Computed values

compound	symmetry	case	theory	remark	result	experiment
Ca2SnS4	Pbam, orthorhombic	-	HSE06 hybrid DFT	-	computed E_gap 1.68 eV	Ca2SnS4 (orthorhombic): band gap = 2.32 eV
NaSi3BO8	P21	(001) surface	r2SCAN+rVV10	-	IE (semilocal DFT) 7.93 eV; electron affinity χ from a semilocal functional 1.85 eV	-
NiPdO3	P21/c, monoclinic	-	r2SCAN meta-GGA	-	computed smallest direct gap 0.95 eV	-
AlIrI2Br4	P-1, triclinic	-	r2SCAN+rVV10	-	average volume per atom 33.0 Å³/atom	-
Cu6SbAsS8	P-42m, tetragonal	-	r2SCAN meta-GGA	-	magnetic moment 0.00 μ_B/atom	-
CaIn2Se4	R-3m	temperature: 300, doping: 20	a constant relaxation time in r2SCAN with spin-orbit coupling	-	CRTA Seebeck coefficient α at an n-type carrier density of 10²⁰ cm⁻³ and 300 K -26 μV/K; S (p-type, 10²⁰ cm⁻³, 300 K, constant τ) 102 μV/K	-
Nb3MoN6	P21/m, monoclinic	-	r2SCAN meta-GGA	-	formation energy -0.98 eV atom⁻¹	-
Ce3Y5O13	R-3, rhombohedral	-	r2SCAN meta-GGA	the magnetic order is undecided	magnetic moment 0.05 μ_B/atom	-
Ca8Sb5O2I	I422	face: (0 0 1)	a learned potential, on slabs that it relaxed and DFT didn't	-	weighted surface energy ⟨γ⟩ from the Wulff construction (slabs optimised with an ML potential, not with DFT) 0.51 J/m2; percentage area of the dominant form in the equilibrium habit, from slabs optimised with a machine-learned interatomic potential and not DFT 71 %; flatness of the equilibrium crystal shape from slabs relaxed with a machine-learning potential rather than DFT 1; Wulff shape elongation (MLIP-relaxed slabs, no DFT relaxation) 1.23; sphericity Ψ of the Wulff construction from slabs optimized with a machine-learned interatomic potential and not with DFT 0.90; Wulff area fraction of {001} from slabs relaxed with a machine-learned potential and not with DFT 0.00 %	-
thallium tetrachlorozincate	Pnma, orthorhombic	(210) facet	r2SCAN+rVV10	-	surface energy per unit area 0.23 J/m2	-
SrBi2O6	P-31m	-	r2SCAN+rVV10	-	average volume per atom 15.8 Å³/atom	volume = 15.77 Å³/atom (diffraction)
CaNi2O4	Cmcm	(130) surface	r2SCAN meta-GGA	-	ΔE_H* (r2SCAN) -1.26 eV; ΔE_S* (r2SCAN) 0.19 eV; E_ads(H) − E_ads(S) (r2SCAN) -1.44 eV	-
Li2MgO2	P-3m1	-	r2SCAN meta-GGA	-	self-trapping energy of the hole polaron 0.44 eV; energy of the self-trapped hole level above the valence band maximum 1.45 eV	-
Co2AlGe2	P-3m1	-	r2SCAN meta-GGA	-	K0 152 GPa	-
Ho(OH)3	P63/m	-	HSE06 hybrid DFT	4f levels left out	computed E_gap 5.52 eV	-
Sr3Rh2Bi3	Cmcm, orthorhombic	-	r2SCAN+rVV10	-	formation energy -0.72 eV atom⁻¹	-
YCuS2	Pnma	-	r2SCAN meta-GGA	-	K0 77 GPa	-
AlRhF6	P21/c, monoclinic	-	r2SCAN meta-GGA	-	magnetic moment 0.00 μ_B/atom	-
thorium monosilicide	I41/amd, tetragonal	(112) facet	r2SCAN+rVV10	-	E_vac − EF 3.56 eV	-
NaGeSi2As3	Pnma, orthorhombic	-	r2SCAN+rVV10	-	average volume per atom 25.6 Å³/atom	-
TaRu4Al3	P4/mmm, tetragonal	-	r2SCAN meta-GGA	-	average energy of a set of vacancies 2.66 eV	-
AlPaS4	I41/amd, tetragonal	-	r2SCAN meta-GGA	-	mass density 4.49 g/cc; decomposition energy (negative if stable) 49 meV per atom; cohesion energy 5.13 eV atom⁻¹	-
Sr2PtO3	Imm2	(121) surface	r2SCAN+rVV10	may be polar	surface energy per unit area 1.18 J/m2	-
CuMg2AlSe4	Pmn21, orthorhombic	-	r2SCAN+rVV10	-	K0 60 GPa	-
GeSbTe3	R-3m, rhombohedral	non-spin-polarized	r2SCAN+rVV10	-	average volume per atom 30.1 Å³/atom	-
Y2BiO2	Amm2	(001) surface	r2SCAN meta-GGA	-	surface energy per unit area 1.14 J/m2	-
Li2Ta7Se12	P-31m, trigonal	-	r2SCAN meta-GGA	the magnetic order is undecided	magnetic moment 0.06 μ_B/atom	-
Ca3Mg3TlIn2Si3SbAs2	P31m, trigonal	-	r2SCAN meta-GGA	-	static relative permittivity εr screening a point charge 24.0	-
KTmZrSe4	P-1	-	G0W0@r2SCAN, before the exciton	4f levels left out	computed Eg (G0W0, no excitonic correction) 2.55 eV	-
TaCoAs	Pnma, orthorhombic	-	r2SCAN meta-GGA	-	formation energy -0.37 eV atom⁻¹	-
NaHfAu2	P4/nmm	-	r2SCAN meta-GGA	-	formation energy -0.33 eV atom⁻¹	-
Sc4Hf2C5	C2/m, monoclinic	-	r2SCAN meta-GGA	-	formation energy -0.75 eV atom⁻¹	-